Simulation summary

CoReSi2 (space group No. 4) / PBEsol / a: 4.643 Å / b-axis lattice constant: 4.552 Å / lattice parameter c: 4.656 Å / mass density: 10.17 g/cm^3 / average nearest-neighbor distance ⟨dNN⟩: 2.322 Å / β (conventional cell): 90.51 deg
Pb4GeSeTe4 (space group No. 160), (11-20) surface plane, d_slab = 8.8 Å / MS2 / ionization energy: 4.77 eV
3R-MoS2, free-standing 2D crystal, number of layers: 2 / HSE06@PBE (remark: doubtful) / ionization energy: 5.63 eV; vs experiment: MoS2 (2H monolayer, P63/mmc): ionisation energy 6.02 eV (monolayer, UPS)
ordered Sc0.6Al0.4N (space group No. 12) / SevenNet-0 (machine-learned potential) / bulk modulus K: 248 GPa
PtS2 (space group No. 164), neutral S-on-Pt antisite, in the sulfur-rich limit, using a cell of 27 atoms / optB88-vdW (remark: doubtful: it includes the strain energy of another functional's geometry) / formation energy E_f: 0.58 eV
SnMo3S8 (space group No. 187), neutral S-site vacancy (site 1 of 4), 36-atom supercell, referenced to the pure elements / r²SCAN+D3(BJ) / formation energy E_f: 3.60 eV
GaAlInSe2S, free-standing 2D crystal / r²SCAN+rVV10 (remark: doubtful) / electron affinity (EA): 3.75 eV
CuNi4Co (space group No. 8) / EAM (force field) / G_Hill: 71.16 GPa / Hill Young's modulus EH: 185.5 GPa / maximum zone-centre vibrational frequency of the computational cell: 303.7 1/cm / mixing enthalpy with respect to Cm Co5Cu and Cm Ni5Cu: 0.582 meV per atom / Poisson's ratio (Voigt–Reuss–Hill average): 0.304 / longitudinal acoustic velocity (polycrystalline average): 5.340 km/s
ordered Al0.5In0.5 (space group No. 123) / LDA / theoretical band gap: 0.00 eV
MoHfLi2O6 (space group No. 146), neutral interstitial F atom, 40-atom supercell, referenced to the pure elements / PBEsol / formation energy E_f: -0.29 eV
NbHfSe4, free-standing 2D crystal / PBE / theoretical band gap: 0.00 eV
ordered LiTa0.5Nb0.5O3 (space group No. 148), (11-20) surface plane, d_slab = 5.2 Å / PBE0@PBE / theoretical minimum direct band gap: 6.056 eV
BiSbSe2Te (space group No. 166) / TPSS / CBM effective mass: 0.12 m₀
SnSeO4 (space group No. 62), Sn-site In, 1/4 substitution / HSEsol (remark: doubtful) / theoretical largest eigenvalue gap in the neighborhood of the Fermi level: 1.296 eV
MgO, neutral interstitial O, in the magnesium-rich limit, using a cell of 54 atoms / r2SCAN / formation energy E_f: 8.92 eV
AlSc2N3 (space group No. 139), (110) surface plane, d_slab = 11.0 Å / PBE / electron affinity (EA): 2.91 eV
MnNa3CAsO7 (space group No. 11) / PBE (remark: doubtful: it includes the strain energy of another functional's geometry) / ΔHf: -1.60 eV atom⁻¹
alpha-MoTe2, free-standing 2D crystal, number of layers: 2 / rSCAN / electron affinity (EA): 3.96 eV; vs experiment: MoTe2 (P63/mmc): electron affinity 4.14 eV (film, 5.6 nm, UPS valence edge combined with the Tauc gap)
Al3Zn2 (space group No. 71) / PET-MAD-S 1.6 (machine-learned potential) (remark: without LO-TO splitting) / top zone-centre optical mode: 293 1/cm
ordered MoS0.5Se1.5 (space group No. 156) / LDA / theoretical largest eigenvalue gap in the neighborhood of the Fermi level: 0.745 eV / theoretical HOMO-LUMO energy gap ΔEHL: 0.745 eV
TiVO4 (space group Cmmm), Cr substituting for V, 1 in 4 / PBEsol / substitutional energy: 1.21 eV
Ga3Sb2P (space group No. 44), (010) surface plane, d_slab = 18.7 Å / PBE+D3(BJ) / electron affinity (EA): 4.19 eV
IrMn3 (space group No. 194), (10-10) surface plane, d_slab = 8.9 Å / PBEsol (remark: doubtful) / γ_surf: 3.16 J m⁻²
ordered Al0.5In0.25Ga0.25P0.75As0.25 (space group No. 8) / PBE / a: 13.30 Å / b-axis lattice constant: 4.013 Å / lattice parameter c: 6.938 Å
SnGeH, free-standing 2D crystal, fluorine replacing the outermost hydrogen / PBE / average nearest-neighbor distance ⟨dNN⟩: 2.124 Å / vertical distance between the top and bottom atoms: 7.989 Å / minimum distance d_min from a substitution site to any atom in the rest of the slab: 1.938 Å
Ni3P2Cl2 (space group C2/m), (010) surface, 6.3 Å film / optB88-vdW / density of electronic states g(E) within roughly 0.2 eV on either side of the Fermi level: 0.453 states/eV per atom
BaCP2 (space group No. 166) / PBEsol / atomic volume: 33.5 Å3/atom
WS3 (space group No. 130) / TPSS / theoretical band gap: 0.89 eV
ordered MgSn0.25Si0.75N2 (space group No. 5), neutral Sn-on-Mg antisite (site 1 of 3), 32-atom supercell, referenced to the pure elements / PBE+D3(BJ) (remark: doubtful: it includes the strain energy of another functional's geometry) / formation energy E_f: 4.13 eV
ordered Ga0.75Al0.25N (space group No. 8), Ga-site Zn (site 1 of 6), 8.33% Zn-doped / r2SCAN / a: 21.39 Å / b-axis lattice constant: 3.164 Å / lattice parameter c: 5.480 Å / average nearest-neighbor distance at the 4-coordinate dopant site: 1.995 Å / ΔV_atom/V_atom: 0.255 %
fcc Ca, (110) surface plane, d_slab = 9.6 Å / PBE / workfunction: 2.83 eV; vs experiment: Ca (Fm-3m): work function 2.8 eV (polycrystal)
Ta2HfC3 (space group No. 12) / r²SCAN+SOC / density of electronic states g(E) within roughly 0.4 eV on either side of the Fermi level: 0.259 states/eV per atom